Pt by GGA-PBEsol -> Poisson's ratio (Hill) 0.394, longitudinal wave velocity of the polycrystalline aggregate 4.187 km s⁻¹, transverse wave speed c_T in a polycrystalline solid 1.750 km s⁻¹, θ_D from the mean sound velocity 238.9 K; vs experiment: Poisson's ratio = 0.3961 (cubic, 298 K), longitudinal speed of sound = 4.08 km/s (polycrystal), transverse speed of sound = 1.73 km/s (293 K), Debye temperature = 225 K (average value)